Within GGA-PBEsol, face-centered cubic metallic lead is found to have an atomic volume of 30.1 A^3/atom. In the lab, Pb (Fm-3m) shows a volume of 30.33 Å³/atom (diffraction). rock-salt TiC (Fm-3m) was studied in GGA-PBE, where its incompressibility equals 254 GPa. In experiments on it, the bulk modulus is 242.2 GPa (NaCl structure, from elastic constants). Within GGA-PBEsol, WZrN (P4/nmm, tetragonal) is found to have a lattice constant a of 2.997 Å, a lattice parameter c of 9.466 Å, a ρ_calc of 11.29 g/cm^3 and a ⟨dNN⟩ of 2.189 Å. Within GGA-PBEsol, Mo2TiTa (Cmm2, orthorhombic) is found to have a theoretical band gap of 0.00 eV. LiAg (P4/nmm) (2 + 2 superlattice) was studied in r²SCAN, where its density of states N(E) averaged over approximately EF ± 0.4 eV equals 0.284 states/eV per atom, its directionally averaged bare plasma frequency equals 6.429 eV, its bare in-plane plasma frequency ωp,ab equals 6.699 eV, its Drude plasma frequency for light polarized along c equals 5.853 eV, its orientation-averaged ρλ product equals 11.98 10⁻¹⁶ Ω m² and its in-plane ρ0 × λ (⊥ c) equals 11.05 10⁻¹⁶ Ω m². Within PET-OMAD-S (machine-learned potential), zuktamrurite (iron diphosphide) is found to have an incompressibility of 183 GPa. δ-Al3Pd2 was studied in GGA-PBEsol (remark: without LO-TO splitting), where its maximum zone-center phonon frequency (no LO-TO splitting) equals 339 cm⁻¹. Within PET-MAD-S 1.6 (machine-learned potential), c-boron nitride (under 8 GPa pressure) is found to have a lattice thermal conductivity (κxx + κyy + κzz)/3 at room temperature of 952.6 W m-1 K-1 and an isotropic average of the lattice thermal conductivity tensor at room temperature in the absence of isotopic disorder of 1850 W m-1 K-1. Measurements on BN (cubic, F-43m) at ambient pressure find a thermal conductivity of 6 W/(cm K) (polycrystal). Within PET-OMAD-S (machine-learned potential), TiSi2C3 (I-4m2, tetragonal) is found to have an atomic volume of 11.2 A^3/atom. antifluorite Li2Se (Fm-3m) (-2% biaxial strain in the (111) plane) was studied in MS2, where its E_strain equals 3.989 meV atom⁻¹ and its average in-plane normal stress (+ tensile, − compressive) equals -1.923 GPa. Within GGA-PBE, zinc blende beryllium selenide (F-43m, cubic) (under 3 GPa pressure) is found to have an atomic volume of 16.8 A^3/atom. Within r²SCAN, Al4La (I4/mmm, tetragonal) (at the lattice parameters of SrAl4) is found to have a density of states N(E) averaged over approximately EF ± 0.2 eV of 0.496 states/eV per atom. Within AM05, VNbSi (P3m1, trigonal) is found to have a density of states N(E) averaged over approximately EF ± 0.2 eV of 0.613 states/eV per atom and an average vF of 4.520 10⁵ m/s. sodium indate (R-3m, rhombohedral) (+3.6% (0001) biaxial strain, out-of-plane dimension fixed) was studied in SevenNet-l3i5 (machine-learned potential), where its E_strain equals 26.12 meV atom⁻¹ and its average in-plane normal stress (+ tensile, − compressive) equals 8.317 GPa. Within PBE+D3(BJ), AlGaO3 (R3m, rhombohedral) ((0001)-plane biaxial strain: +1%) is found to have an atomic volume of 10.3 A^3/atom. Rb2CsCl3 (P-3m1, trigonal) was studied in GGA-PBEsol, where its ρ_calc equals 3.661 g/cm^3, its ⟨dNN⟩ equals 3.378 Å, its lattice constant a equals 5.586 Å, its lattice parameter c equals 6.884 Å, its average bond length from Cs to its 8 closest atoms equals 3.447 Å and its average bond length from Rb to its 8 closest atoms equals 3.419 Å. Within GGA-PBEsol, MgPdF6 (R-3, rhombohedral) (remark: without LO-TO splitting) is found to have a maximum zone-center phonon frequency (no LO-TO splitting) of 596 cm⁻¹. Within r²SCAN, face-centered tetragonal indium ((110)-plane biaxial strain: +0.5%) (remark: doubtful) is found to have an E_strain of 0.174 meV atom⁻¹. NaSbF6 (Fm-3m) (at 5 GPa) was studied in PBE0@PBE, where its theoretical Eg (direct) equals 8.770 eV. Within PET-OMAD-S (machine-learned potential), lead sulphide (Fm-3m, cubic) (at the lattice parameters of PbSe) is found to have a Voigt–Reuss–Hill shear modulus of 21.62 GPa, a Hill-averaged Young's modulus of 54.35 GPa, a C11 of 87.28 GPa, a C12 of 12.19 GPa, a C44 of 14.69 GPa and a polycrystalline Poisson's ratio ν (Hill average) of 0.257. Experimentally, unstrained PbS (Fm-3m) has a shear modulus of 31.9 GPa (295 K, Voigt-Reuss-Hill average of measured elastic constants), a Young's modulus of 70.2 GPa (300 K, ultrasonic pulse-echo), a C44 of 23 GPa (300 K) and a Poisson's ratio of 0.27 (polycrystal, PECS sintered). Experimentally, unstrained PbS (galena, Fm-3m) has a C12 of 28.9 GPa (298 K). Experimentally, unstrained PbS (rock salt, Fm-3m) has a C11 of 127 GPa (300 K). Within GGA-PBE, rock salt strontium telluride (under 1 GPa pressure) is found to have an effective mass of electrons of 0.35 m0. half-Heusler SnAuMg (F-43m, cubic) was studied in LDA, where its atomic volume equals 21.4 A^3/atom. As measured, it has a volume of 21.95 Å³/atom (diffraction). A15 InNb3 was studied in GGA-PBEsol, where its ρ_calc equals 8.969 g/cm^3, its ⟨dNN⟩ equals 2.709 Å, its lattice constant a equals 5.262 Å and its mean distance d_avg of the 12 nearest atoms from the In site equals 2.942 Å. Experimentally, InNb3 (Pm-3n) has a = 5.303 Å (A15, high-pressure synthesised). 2H-CuScO2 was studied in PET-OMAD-S (machine-learned potential), where its Voigt–Reuss–Hill shear modulus equals 31.10 GPa, its Hill-averaged Young's modulus equals 87.00 GPa, its C11 equals 202.3 GPa, its C12 equals 77.59 GPa, its C13 equals 103.1 GPa and its C33 equals 378.5 GPa.